Simulation summary

Formula, Symmetry, System, Method, Remark, Result, expt.
Pt2RhSc, P4/mmm, +2% [100] uniaxial strain, r2SCAN, -, lattice parameter c 3.971 Å; mass per unit volume 14.41 g/cc; mean nearest-neighbour (NN) spacing 2.783 Å; minimum distance from Pt to its nearest neighbors 2.783 Å; longest Pt bond length in the first coordination shell 2.820 Å; average strain perpendicular to the loading direction -0.636 %, -
CdNaPO4, I-4, "(100) biaxial strain, ε = -1.5%", r2SCAN, -, lattice parameter c 7.511 Å; mass per unit volume 3.601 g/cc; mean nearest-neighbour (NN) spacing 1.736 Å; minimum distance from Na to its nearest neighbors 2.264 Å; longest Na bond length in the first coordination shell 2.279 Å; out-of-plane strain ε_⊥ for the (100) orientation 1.538 %, -
HfZr2TiO8, P-42m, -0.5% biaxial strain in the (100) plane, r2SCAN, -, lattice parameter c 5.037 Å; mass per unit volume 6.891 g/cc; mean nearest-neighbour (NN) spacing 1.990 Å; minimum distance from Zr to its nearest neighbors 2.093 Å; longest Zr bond length in the first coordination shell 2.333 Å; out-of-plane strain ε_⊥ for the (100) orientation 0.386 %, -
Al5N2P3, R3m, -1.6% [11-20] uniaxial strain, r2SCAN, -, lattice parameter c 44.41 Å; mass per unit volume 2.654 g/cc; mean nearest-neighbour (NN) spacing 2.080 Å; minimum distance from N to its nearest neighbors 1.893 Å; longest N bond length in the first coordination shell 2.143 Å; average strain perpendicular to the loading direction 0.394 %, -
TlNaSSe, I2_12_12_1, -, r2SCAN, doubtful: two programs disagree under PBEsol, lattice parameter c 10.87 Å, -
Al7P2AsSb4, R3m, -, r2SCAN, doubtful: two programs disagree under PBEsol, lattice parameter c 71.83 Å, -
C40 VSi2, P6_222, -1.2% [11-20] uniaxial strain, r2SCAN, -, lattice parameter c 6.332 Å; mass per unit volume 4.788 g/cc; mean nearest-neighbour (NN) spacing 2.471 Å; minimum distance from Si to its nearest neighbors 2.462 Å; longest Si bond length in the first coordination shell 2.655 Å; average strain perpendicular to the loading direction 0.159 %, "unstrained VSi2 (C40, P6222): a = 4.56, c = 6.36 Å; unstrained VSi2 (CrSi2 type, P6222): density 4.71 g/cm³ (X-ray)"
Au2ZnSnS4, I-42m, -, r2SCAN, doubtful: two programs disagree under PBEsol, lattice parameter c 11.80 Å, -
Al3Ag, Pmmm, -, r2SCAN, doubtful: two programs disagree under PBEsol, lattice parameter c 5.766 Å, -
CuC2N3, Cmcm, "(001) biaxial strain, ε = +2%", HSE06+D3, doubtful: two programs disagree under rVV10, lattice parameter c 15.57 Å, "CuC2N3 (Cmcm): a = 3.563, b = 6.111, c = 15.259 Å (293 K, powder X-ray diffraction, on the paper's own axes)"
W3Te4, P6_3/m, -1.5% [1-100] uniaxial strain, r2SCAN, -, lattice parameter c 3.543 Å; mass per unit volume 10.36 g/cc; mean nearest-neighbour (NN) spacing 2.733 Å; minimum distance from Te to its nearest neighbors 2.728 Å; longest Te bond length in the first coordination shell 3.104 Å; average strain perpendicular to the loading direction 0.388 %, -
Tl3Pd2, P-3m1, "(10-10) biaxial strain, ε = -2.4%", r2SCAN, -, lattice parameter c 5.515 Å; mass per unit volume 12.51 g/cc; mean nearest-neighbour (NN) spacing 2.764 Å; minimum distance from Pd to its nearest neighbors 2.746 Å; longest Pd bond length in the first coordination shell 3.246 Å; out-of-plane strain ε_⊥ for the (10-10) orientation 3.532 %, -
CsKLiSb, R3m, -, HSE06, doubtful: two programs disagree under PBEsol, lattice parameter c 21.61 Å, -
Pb3Sn2Se2Te3, R3m, -2.4% [1-100] uniaxial strain, r2SCAN, -, lattice parameter c 55.30 Å; mass per unit volume 7.415 g/cc; mean nearest-neighbour (NN) spacing 3.095 Å; minimum distance from Se to its nearest neighbors 2.980 Å; longest Se bond length in the first coordination shell 3.121 Å, -
HgLi2GeS2Te2, Fmm2, -, r2SCAN, doubtful: two programs disagree under PBEsol, lattice parameter c 11.63 Å, -
Sc2AgAsSe2, I-4m2, +3% [100] uniaxial strain, r2SCAN, -, lattice parameter c 17.41 Å; mass per unit volume 4.286 g/cc; mean nearest-neighbour (NN) spacing 2.602 Å; minimum distance from As to its nearest neighbors 2.637 Å; longest As bond length in the first coordination shell 2.646 Å; average strain perpendicular to the loading direction -1.399 %, -
CdThNAs, R-3m, -1.5% [11-20] uniaxial strain, HSE06, -, lattice parameter c 33.06 Å; mass per unit volume 8.695 g/cc; mean nearest-neighbour (NN) spacing 2.447 Å; minimum distance from Th to its nearest neighbors 2.288 Å; longest Th bond length in the first coordination shell 2.480 Å; average strain perpendicular to the loading direction 0.443 %, -
SnPbSSe, R3m, 1 GPa, r2SCAN, doubtful: the cell may not be fully relaxed, lattice parameter c 41.31 Å; mean nearest-neighbour (NN) spacing 2.957 Å; minimum distance from Pb to its nearest neighbors 2.962 Å; longest Pb bond length in the first coordination shell 3.047 Å, -
WC-type ZrTe, -, "(10-10) biaxial strain, ε = +2.4%", r2SCAN, -, lattice parameter c 3.962 Å; mass per unit volume 7.301 g/cc; mean nearest-neighbour (NN) spacing 2.944 Å; minimum distance from Te to its nearest neighbors 2.944 Å; longest Te bond length in the first coordination shell 2.969 Å; out-of-plane strain ε_⊥ for the (10-10) orientation -2.208 %, "unstrained ZrTe (P-6m2): a = 3.764, c = 3.86 Å (295 K, powder X-ray diffraction)"
gamma-KNO3, -, -, r2SCAN, doubtful, lattice parameter c 8.693 Å, "a = 5.433, c = 8.825 Å (123 K, diffraction)"
Ni2YB2C, I4/mmm, "(100) biaxial strain, ε = -2.4%", r2SCAN, -, lattice parameter c 10.16 Å; mass per unit volume 6.345 g/cc; mean nearest-neighbour (NN) spacing 1.831 Å; minimum distance from Y to its nearest neighbors 2.487 Å; longest Y bond length in the first coordination shell 2.487 Å; out-of-plane strain ε_⊥ for the (100) orientation 2.295 %, unstrained Ni2YB2C (I4/mmm): c = 10.534 Å (298 K)
tetragonal PbTiO3, P4mm, -, r2SCAN, doubtful: two programs disagree under PBEsol, lattice parameter c 4.355 Å, "a = 3.904, c = 4.151 Å (tetragonal)"
AlInN2, R-3m, "(11-20) biaxial strain, ε = -0.8%", r2SCAN, -, lattice parameter c 15.17 Å; mass per unit volume 6.832 g/cc; mean nearest-neighbour (NN) spacing 2.120 Å; minimum distance from N to its nearest neighbors 2.067 Å; longest N bond length in the first coordination shell 2.280 Å; out-of-plane strain ε_⊥ for the (11-20) orientation 0.444 %, -
HfGeSe4, I4_1/a, +1.2% [100] uniaxial strain, r2SCAN, -, lattice parameter c 13.91 Å; mass per unit volume 6.841 g/cc; mean nearest-neighbour (NN) spacing 2.485 Å; minimum distance from Hf to its nearest neighbors 2.711 Å; longest Hf bond length in the first coordination shell 2.901 Å; average strain perpendicular to the loading direction -0.359 %, -